Calculated properties

1. hexagonal cadmium telluride(11-20) slab, 7.0 Å thick: DFT-PBE EA 3.72 eV [experiment: CdTe (F-43m): electron affinity 4.28 eV (p-type)]
2. ordered In₀.₅GaAl₀.₅O₃ in R3, neutral Ga vacancy defect (site 1 of 2), 40-atom supercell: DFT-PBEsol total magnetic moment per cell 3 Bohr magnetons, maximum local spin moment 0.291 Bohr magnetons
3. ordered In₀.₅Sc₀.₅N in P3m1, Cd substituting for Sc, (0001)-oriented, in-plane biaxial strain of -1%, 1 of 9 sites doped: DFT-PBEsol total magnetic moment per cell 0.999 Bohr magnetons, maximum local spin moment 0.223 Bohr magnetons
4. Si3CGe2 in I-4m2, (100) surface, 5.4 Å film: DFT (LDA) (remark: doubtful: it includes the strain energy of another functional's geometry) surface energy σ 1.32 J m⁻²
5. GaAl4P5 in Cm: DFT-r2SCAN mean atomic volume 20.4 Å³ per atom
6. ordered Cd₀.₂₅Zn₀.₇₅O in Amm2: RPBE+D3 calculated energy band gap 0.46 eV [experiment: Cd0.25Zn0.75O (alloy, P63mc): band gap 2.46 eV (film, near-band-edge luminescence)]
7. ordered PbHf₀.₅Ti₀.₅O₃ in P4mm: DFT-PBEsol average ε∞ 6.554
8. Hf3Ti2SiC6 in P31m: DFT-r2SCAN (remark: doubtful: it includes the strain energy of another functional's geometry) ΔHf -0.55 eV atom⁻¹
9. CaAl2PbSi in P3m1, (11-20) surface, 8.7 Å film: DFT-PBEsol ionization potential 3.73 eV
10. CoNiGeSi₃ in R3m, Pt substituting for Ni, 1/4 substitution: DFT-PBE ΔE_sub -0.08 eV
11. B2 IrAl in Pm-3m, Ge substituting for Al, 12.5% Ge doping: DFT-PBEsol (remark: doubtful) average DOS within approximately ±0.4 eV of the Fermi level 0.424 states/eV per atom
12. titanium nitride (TiN), (001) surface plane, 8.4 Å thick: WC average DOS within approximately ±0.2 eV of the Fermi level 0.524 states/eV per atom